Computed values

Formula  Space group  Method  ΔH_f [eV/atom]  expt.
wurtzite ZnTe  P6_3mc  PET-MAD-S 1.6 (machine-learned potential)  -0.6  ZnTe (F-43m): formation enthalpy -119.2 kJ/mol (experimental value from handbooks)